crystal  space group  case  experimental value  theory  remark  result
IrLa₂Ca  R3m  -  -  HSE06  -  lowest Γ-point phonon frequency excluding acoustic modes (imaginary reported as negative) 49.26 cm^-1
MgCl2  P63mc  -  -  r²SCAN+D3(BJ)  doubtful: two programs disagree under rev-vdW-DF2  lattice thermal conductivity parallel to c (300 K) 1.061 W/(m·K)
ordered Mg₀.₅Cd₀.₅PtIn  P-4m2  biaxially strained by +1% in the (001) plane  -  PBEsol  -  lowest Γ-point phonon frequency excluding acoustic modes (imaginary reported as negative) 70.88 cm^-1
Ba₃P₂O₂Se₆  P-3m1  -  -  v2-sregTM  -  theoretical bandgap energy 1.24 eV
CuAu₂Ti  P4mm  -  -  SevenNet-l3i5 (machine-learned potential)  -  average volume per atom 16.4 Å³/atom
CuPtAl2  Cmmm  -  -  r²SCAN  -  near-Fermi-level density of states (DOS, window half-width ≈ 0.2 eV) 0.233 states/eV per atom; free-carrier plasma energy averaged over all directions 7.529 eV; product of resistivity and electron mean free path, averaged over directions 9.806 10⁻¹⁶ Ω m²
PNO  P3₂  -  -  HSE06  -  theoretical smallest valence-to-conduction band gap at the same k-point 7.412 eV
ordered Zn₀.₂₅Cd₀.₇₅At₂  P-3m1  -  -  rVV10  -  direction-averaged hole mass m_h (harmonic mean) 0.741 mₑ; G_Hill 7.61 GPa; VRH Young's modulus 20.37 GPa; C11 40.13 GPa; C12 18.47 GPa; C13 12.39 GPa
Pd₄Ru₂Sc₃Zr₃  I4/mmm  biaxially strained by +0.8% in the (110) plane  -  r²SCAN  -  strain perpendicular to the (110) plane -0.652 %
MnNiIrPt  Pmmm  -  -  PET-OMat-S (machine-learned potential)  -  average volume per atom 13.4 Å³/atom
Ga₃B₂As₅  I-4m2  -  -  PBEsol  -  lowest Γ-point phonon frequency excluding acoustic modes (imaginary reported as negative) 58.57 cm^-1; mean κ_lat (T = 300 K) 22.45 W/(m·K); lattice thermal conductivity κ_⊥ (normal to c) at 300 K 26.58 W/(m·K); mean κ_lat of the monoisotopic crystal at T = 300 K 23.24 W/(m·K)
CdGaInO₄  R3m  -  -  DD-RSH-CAM  -  theoretical bandgap energy 3.05 eV
CSi₁₁  P-4m2  -  -  PET-OMat-S (machine-learned potential)  -  ΔH_f 0.13 eV per atom
CdLiRbTe₂  I-4m2  -  -  PET-MAD-S 1.6+D3(BJ) (machine-learned potential)  -  average volume per atom 31.3 Å³/atom
Ni2SnO4  Fd-3m  -  -  PBEsol  not the ground state  bulk modulus B 185 GPa
TiPtS3Te  P3m1  -  -  r²SCAN+D3(BJ)  -  average volume per atom 21.0 Å³/atom
ferroelectric NbLiO₃  -  biaxially strained by +2% in the (0001) plane  unstrained NbLiO3 (R3c): electronic permittivity = 4.5 (single crystal, at 1060 nm, square of refractive index at 1.06 um), refractive index = 2.31 (average index), size of the birefringence = 0.086 (single crystal, at 633 nm)  PBEsol  -  lowest Γ-point phonon frequency excluding acoustic modes (imaginary reported as negative) 137.1 cm^-1; ε_∞ (isotropic average) 5.414; n_avg (long-wavelength limit, mean over directions) 2.327; linear birefringence (e-ray index minus o-ray index) -0.071
NaMnO2  P2/c  -  NaMnO2 (C2/m): ordered moment = 2.92 μB (for Mn, neutron powder diffraction)  PBEsol  -  largest single-site spin moment (m_max) 3.159 μB
Cu₄PtTi  F-43m  -  -  PET-MAD-S 1.6 (machine-learned potential)  without LO-TO splitting  maximum zone-center phonon frequency (no LO-TO splitting) 380 cm^-1
CuPdLaCa  F-43m  -  -  PET-OMAD-S (machine-learned potential)  -  G_Hill 20.49 GPa; VRH Young's modulus 55.03 GPa; C11 83.61 GPa; C12 45.69 GPa; C44 21.58 GPa; Poisson's ratio (Voigt–Reuss–Hill average) 0.343
ZnAgGaPt  P4mm  -  -  vdW-DF3-opt2  doubtful  avg. Fermi velocity v_F 8.969 10⁵ m/s
Hg₂AsI₂  P-1  -  -  r²SCAN+D3(BJ)  -  lattice parameter a 7.179 Å; length of lattice vector b 7.498 Å; c-axis length 7.594 Å; density 7.166 g/cm^3; average nearest-neighbor distance 2.601 Å; shortest center-to-vertex distance in the I coordination polyhedron 2.737 Å
zircon-type VScO₄  I4₁/amd  -  bulk modulus = 178 GPa (zircon, 300 K, high-pressure powder XRD)  PBEsol  -  bulk modulus B 161 GPa
AuSn  P-6m2  -  AuSn (P63/mmc): volume = 22.35 Å³/atom (diffraction)  N12  -  average volume per atom 24.1 Å³/atom